First-principles data

crystal & space group & case & method & volume per atom [A^3/atom] & lab value \\
\hline
tetragonal Sc$_{2}$BiO & P4/nmm, tetragonal & - & r2SCAN & 18.7 & - \\
LiGe2N3 & Cmc21 & - & r2SCAN & 11.1 & - \\
Hf4NbC5 & I4/mmm & - & r2SCAN & 12.2 & - \\
monoclinic Ni$_{3}$Te$_{4}$ & C2/m, monoclinic & - & r²SCAN+rVV10 & 20.1 & - \\
SiTe & R3m & - & r²SCAN+rVV10 & 24.8 & - \\
monoclinic [BO$_{2}$(OH)](HNO$_{3}$)$_{15}$(XeF$_{2}$)$_{16}$ & Cm, monoclinic & - & r²SCAN+D4 & 14.6 & - \\
orthorhombic Hf$_{3}$CAs & Cmcm, orthorhombic & - & r2SCAN & 16.5 & - \\
Ca16CoSi7O32 & P1 & - & r2SCAN & 12.4 & - \\
tetradymite-type Sb$_{2}$Te$_{2}$Se & - & - & r²SCAN+rVV10 & 31.1 & volume 30.32 Å³/atom (302 K, diffraction) \\
hexagonal Au$_{2}$Al$_{2}$Sn & P6$_{3}$/mmc, hexagonal & - & r2SCAN & 19.9 & - \\
tetragonal Sc$_{11}$Ge$_{10}$ & I4/mmm, tetragonal & - & r2SCAN & 19.2 & - \\
tetragonal Fe$_{2}$Zn$_{5}$ & P4/mbm, tetragonal & - & r2SCAN & 13.9 & - \\
ZrFe2Si2 & I4/mmm & no spin & r2SCAN & 13.6 & - \\
hexagonal nickel antimonide & - & - & r2SCAN & 17.1 & volume 17.28 Å³/atom (diffraction) \\
tetragonal GdCoAl$_{5}$ & P4/mmm, tetragonal & - & r2SCAN & 17.2 & - \\
triclinic Hf$_{7}$MoO$_{16}$ & P1, triclinic & - & r²SCAN0 & 11.3 & - \\
tetragonal Cu$_{2}$BeGeTe$_{4}$ & I$\bar{4}$, tetragonal & - & r2SCAN & 25.6 & - \\
monoclinic Ti$_{2}$NbO$_{5}$ & C2/m, monoclinic & - & r2SCAN & 11.3 & - \\
ikunolite (Bi4S3) & R-3m & - & r²SCAN+rVV10 & 28.5 & volume 27.83 Å³/atom (diffraction) \\
tetragonal C12A7 & I$\bar{4}$, tetragonal & - & r2SCAN & 14.5 & - \\
tetragonal Ca$_{4}$LaTe$_{5}$ & I4/mmm, tetragonal & - & r²SCAN+rVV10 & 32.4 & - \\
CsSnSe3 & P-1 & - & r2SCAN & 36.4 & - \\
GaSi31O64 & C2 & - & r2SCAN & 14.4 & - \\
monoclinic ZnNiTe$_{3}$O$_{8}$ & C2, monoclinic & - & r²SCAN+U & 14.5 & - \\
orthorhombic vanadium monoxide & Pmmn, orthorhombic & - & r²SCAN+U & 10.0 & VO (Fm-3m): volume 8.57 Å³/atom (diffraction) \\
Ge4Te3S & P2/c & - & r²SCAN+rVV10 & 25.7 & - \\
MgNb2Al4 & I4/mmm & - & r2SCAN & 18.0 & - \\
Ti3GaN & Pm-3m & - & r2SCAN & 13.7 & - \\
monoclinic Y$_{6}$C$_{2}$N & C2/m, monoclinic & - & r2SCAN & 22.4 & - \\
NiBe & Pm-3m & - & r2SCAN & 8.7 & - \\
tetragonal MgHg$_{2}$ZnSe$_{4}$ & I$\bar{4}$, tetragonal & - & r²SCAN+rVV10 & 26.4 & - \\
tetragonal Y$_{16}$Hf$_{4}$N$_{20}$F & P$\bar{4}$, tetragonal & NM calculation & r2SCAN & 13.9 & - \\